First-principles data

## orthorhombic TaWS4 (Pmma, #51), freestanding sheet, 2 monolayers
PBE+D3(BJ) results
mean distance to the nearest neighbour: 2.424 Å
height between the outermost atoms: 9.162 Å
mean spacing of the layers: 6.013 Å

## trigonal Ga4TeSSe2 (P3m1, #156)
GW (G₀W₀@PBE) results
calculated band gap: 1.31 eV

## BaSrHfZrO6 (I-4), (100) surface, 11.7 Å film
revTPSS results
electron affinity: 2.02 eV

## monoclinic zirconium titanate (ZrTiO4) (P2/c, #13), (001) slab, 10.3 Å thick film
DFT (PBE) results
electron affinity: 3.86 eV

## cubic trinickel silicide (Ni3Si) (Pm-3m, #221), (111) slab, 8.1 Å thick film
DFT (PBEsol) results
density of states within about 0.2 eV of the Fermi level: 1.034 states/eV per atom

## SbAsI6 (R3)
PBE+D3(BJ) results
mean electronic relative permittivity: 8.144
long-wavelength refractive index (mean over directions): 2.854

## monoclinic Cu2Hf3Zr (Cm, #8)
DFT (PBEsol) results
mean distance from Zr to its 4 nearest neighbours: 2.801 Å
mean distance from Hf to its 4 nearest neighbours: 2.757 Å

## tetragonal zirconium silicon telluride (ZrSiTe) (P4/nmm, #129), (100) slab, 14.9 Å thick film
DFT (PBEsol) results
work function: 4.22 eV

## rhombohedral In2GaAl2P5 (R3m, #160), (11-20) slab, 8.0 Å thick film
BLYP results
ionization potential: 5.23 eV

## tetragonal Hf3ZrO8 (I-42m, #121), neutral Cu_i, 24-atom host supercell
DFT (PBE) results
net spin moment of the cell: 1 μB
largest spin moment on one atom: 0.100 μB

## InGa2As3 (Imm2), (100) surface, 8.2 Å film
DFT (PBE) results
ionization potential: 4.94 eV

## NiAs-type palladium antimonide
DFT (PBE) results
volume: 21.1 Å³ per atom
observed: volume 20.10 Å³/atom (diffraction)